DFT results

We ran r2SCAN+SOC on sodium vanadium telluride (Na3VTe4) (P-43m, cubic) (remark: doubtful) and found that its orientationally averaged effective hole mass (harmonic average) is 2.956 m_0.

We ran r2SCAN on Tl2GeClBr3 (Immm, orthorhombic) and found that its orientationally averaged effective hole mass (harmonic average) is 0.144 m_0 and its 50th-percentile optical transition energy is 5.060 eV.

When Cd2SiTe4 (I-42m, tetragonal) is calculated with PBEsol (remark: doubtful), the orientationally averaged effective hole mass (harmonic average) is 0.505 m_0.

We ran HSE06 on indium tin chromium chloride (InSnCrCl6) (P3, trigonal) (+1.5% shear strain between [1-100] and [11-20]) (remark: doubtful) and found that its orientationally averaged effective hole mass (harmonic average) is 2.312 m_0.

When Ga2TeSe4 (I4/m, tetragonal) is calculated with r2SCAN, the orientationally averaged effective hole mass (harmonic average) is 1.021 m_0.

We ran PBEsol on strontium calcium iron hydride (SrCaFeH6) (F-43m, cubic) (remark: doubtful: two programs disagree under PBEsol) and found that its orientationally averaged effective hole mass (harmonic average) is 9.080 m_0.

We ran vdW-DF-cx on Ca6SO2I6 (P-31m, trigonal) and found that its orientationally averaged effective hole mass (harmonic average) is 0.549 m_0, its G_VRH is 15.82 GPa, its Hill-averaged Young's modulus is 40.26 GPa, its C11 is 66.42 GPa and its C12 is 27.56 GPa.

We ran HLE17 on 3R-MoSe2 (R3m) (-2% uniaxial strain along [0001]) and found that its orientationally averaged effective hole mass (harmonic average) is 1.032 m_0. In experiments on MoSe2 (P63/mmc), the hole mass is 0.6 m_e (monolayer, 80 K, micro-ARPES).

When LiAgAlInS4 (I-4) (+1.5% shear strain between [001] and [100]) is calculated with SG4 (remark: doubtful), the orientationally averaged effective hole mass (harmonic average) is 1.531 m_0.

We ran PBEsol on rubidium indium thallium selenide (RbIn2TlSe4) (P-6m2, hexagonal) and found that its orientationally averaged effective hole mass (harmonic average) is 0.682 m_0.

We ran r2SCAN+D4 on C9H3F2NO2S (C2/c, monoclinic) (remark: doubtful) and found that its orientationally averaged effective hole mass (harmonic average) is 4.589 m_0.

When CTe2 (Pbcn, orthorhombic) (at 1.5 GPa) is calculated with r2SCAN+D3(BJ), the orientationally averaged effective hole mass (harmonic average) is 0.233 m_0.

When CaBi2O6 (P-31m) (-0.5% biaxial strain in the (10-10) plane) is calculated with r2SCAN (remark: doubtful), the orientationally averaged effective hole mass (harmonic average) is 3.560 m_0.

We ran rev-vdW-DF2 on SeOCl2 (Pca21, orthorhombic) and found that its orientationally averaged effective hole mass (harmonic average) is 2.041 m_0.

When aluminum gold oxide (Al3AuO6) (P-1, triclinic) (at 2 GPa) is calculated with r2SCAN, the orientationally averaged effective hole mass (harmonic average) is 2.096 m_0 and the 50th-percentile optical transition energy is 7.322 eV.

When ordered Cd0.2Hg0.4Zn0.4S (C2221, orthorhombic) (on the lattice of MgHg2Zn2S5) is calculated with r2SCAN, the orientationally averaged effective hole mass (harmonic average) is 0.303 m_0.

We ran r2SCAN-L on magnesium ruthenium hydride (Mg2RuH6) (Fm-3m, cubic) (remark: doubtful) and found that its orientationally averaged effective hole mass (harmonic average) is 7.267 m_0.

When tetragonal pentaerythritol (C5H12O4) (at 8 GPa) is calculated with rVV10, the orientationally averaged effective hole mass (harmonic average) is 1.903 m_0.

When Rb2K2MgP2 (R-3m) is calculated with PBEsol, the orientationally averaged effective hole mass (harmonic average) is 2.097 m_0, the G_VRH is 7.07 GPa, the Hill-averaged Young's modulus is 18.39 GPa, the C11 is 27.03 GPa and the C12 is 11.17 GPa.

We ran r2SCAN+D4 on C6H2B2Cl2O4 (P-1) (at 2 GPa) (remark: doubtful) and found that its orientationally averaged effective hole mass (harmonic average) is 1.483 m_0.

We ran r2SCAN on ordered ZnSe0.2Te0.8 (I-4m2, tetragonal) and found that its orientationally averaged effective hole mass (harmonic average) is 0.250 m_0, its G_VRH is 25.93 GPa, its Hill-averaged Young's modulus is 66.76 GPa, its C11 is 93.25 GPa and its C12 is 23.20 GPa.

When C7H5IO2 (P21, monoclinic) (at 4.5 GPa) is calculated with rVV10, the orientationally averaged effective hole mass (harmonic average) is 1.167 m_0.

When InAl3AsSb3 (P3m1) is calculated with SCAN+rVV10, the orientationally averaged effective hole mass (harmonic average) is 0.173 m_0.

We ran vdW-DF-C09 on SiH8 (I-4m2, tetragonal) (at 1 GPa) and found that its orientationally averaged effective hole mass (harmonic average) is 2.041 m_0.